Simulation summary

Formula	Space group	experimental value	Theory	Remark	Formation energy [eV/atom]
hexagonal La1 Si1 Zn1	P-6m2, #187	-	HSE06	doubtful: it includes the strain energy of another functional's geometry	-0.71
tetragonal Ag2 B1 In1 Se4	I-4, #82	-	r²SCAN	-	-0.33
Co2FeSi	Pm-3m	Co2FeSi (Fm-3m): formation enthalpy -154 kJ/mol (powder, 298 K, high-temperature direct synthesis calorimetry)	PBEsol	-	-0.36
orthorhombic ordered Hf₂.₅Zr₀.₅AlC	Amm2, #38	-	r2SCAN+SOC	doubtful: it includes the strain energy of another functional's geometry	-0.71
tetragonal Au2 Co1 Zn5	I4/mmm, #139	-	PET-OMat-S (machine-learned potential)	-	-0.12
tetragonal Si1 Ti8	I4/mmm, #139	-	WC	doubtful: it includes the strain energy of another functional's geometry	-0.20
hexagonal Mn1 Mo1 P2	P6₃/mmc, #194	-	PBEsol	-	-0.69
orthorhombic Ag1 Mo6	Fmmm, #69	-	PET-OMat-S (machine-learned potential)	-	0.14